Calculated properties

At the revPBE+D3(BJ) level, ordered Sn$_{0.75}$Si$_{0.25}$Te$_2$ [#164] shows a density of states within about 0.4 eV of the Fermi level of 0.528 states/eV per atom.
At the PBEsol level, Hf$_2$As$_2$S [#164] shows a volume of 21 Å³ per atom.
At the rev-vdW-DF2 level, 2H-MoTe2 [P63/mmc] (+1.5% biaxial strain in the (0001) plane) shows a volume of 26 Å³ per atom. In experiments on unstrained MoTe2 (P63/mmc), the volume is 24.96 Å³/atom (diffraction).
According to MACE-MPA-0 (machine-learned potential), SrGa$_2$Se$_4$ [#66] (+2.4% biaxial strain in the (010) plane) has a volume of 29 Å³ per atom.
At the PBE level, γ-TiAl [#123] (-1% uniaxial strain along [100]) shows a lowest optical phonon at the zone centre (negative if imaginary) of 261.3 cm⁻¹.
At the Stillinger-Weber (force field) level, Cd$_2$HgZnTe$_4$ [#156] (P3m1 order with 30% unlike pairs) shows an elastic constant C44 of 15.72 GPa, a highest zone-centre vibration of the computed cell of 261.9 cm⁻¹, an energy relative to the P3m1 order with 20% unlike pairs of -0.080 meV/atom, a Poisson's ratio (Hill average) of 0.321, a longitudinal speed of sound in a polycrystal of 3.312 km/s and a transverse speed of sound in a polycrystal of 1.701 km/s.
At the HSE06@PBE level, 3R-MoS$_2$ [#160] shows a computed smallest direct gap of 2.425 eV.
According to PET-OMat-S (machine-learned potential), SnGe$_2$Si$_3$N$_8$ [#6] (at 5 GPa) has a volume of 12 Å³ per atom.
At the rSCAN level, a free-standing 2D crystal of CuF$_2$ (-1.2% biaxial strain in its plane) shows an ionization potential of 8.0 eV.
According to PBEsol, L12 Zr$_3$Al has a density of states within about 0.2 eV of the Fermi level of 0.719 states/eV per atom and a mean Fermi velocity of 3.418 10⁵ m/s.
According to PBE, ordered SnS$_{0.125}$Te$_{0.875}$ [#47] (remark: doubtful: it includes the strain energy of another functional's geometry) has a formation energy of -0.3 eV per atom.
At the PET-MAD-S 1.6 (machine-learned potential) level, a free-standing 2D crystal of TlGaSSe shows a mean in-plane Young's modulus of the sheet of 50.95 N/m.
At the r2SCAN level, Mg$_2$HfTiO$_6$ [#123] shows a computed smallest direct gap of 1.904 eV.
According to PBE, NbW$_3$Si$_8$ [#65] (+2% uniaxial strain along [010]) has a density of states within about 0.4 eV of the Fermi level of 0.243 states/eV per atom.
According to EAM (force field), Co$_3$Pd [#12] has a volume of 12 Å³ per atom.
At the PBEsol level, AgCu$_3$O$_2$ [#64] (+1% uniaxial strain along [100]) shows a lattice constant a of 5.788 Å, a density of 6.600 g/cm³, a mean distance to the nearest neighbour of 1.873 Å, a shortest distance from Cu to its first shell of neighbours of 1.817 Å, a longest distance from Cu to its first shell of neighbours of 1.818 Å and a mean transverse strain of -0.426 %.
According to SevenNet-l3i5 (machine-learned potential), Al$_3$Nb$_3$N$_8$ [#174] has a formation energy of -0.9 eV per atom.
According to PBE, alpha-KHF2 [I4/mcm] (-1.5% uniaxial strain along [100]) has a static dielectric constant of 6.
At the PET-MAD-S 1.6 (machine-learned potential) level, Ba$_3$Sn$_2$Te$_7$ [#139] shows a lowest optical phonon at the zone centre (negative if imaginary) of -31.79 cm⁻¹.
According to WC, Bi$_2$O$_3$ [#167] has a computed smallest direct gap of 2.518 eV. Measurements on Bi2O3 (β, tetragonal, P-421c) find a band gap of 2.58 eV.
At the PBEsol level, anatase TiO$_2$ [#141] shows a volume of 11 Å³ per atom. Measurements on it find a volume of 11.36 Å³/atom (diffraction).
At the LDA level, a sheet of TlI (+3% biaxial strain in its plane) shows a computed smallest direct gap of 2.568 eV.
According to vdW-DF-cx, γ′-Co$_4$N (spins alternating (111) planes) has a volume of 10 Å³ per atom.
At the PET-OMat-S (machine-learned potential) level, MgSnSeTe [#123] shows a volume of 27 Å³ per atom.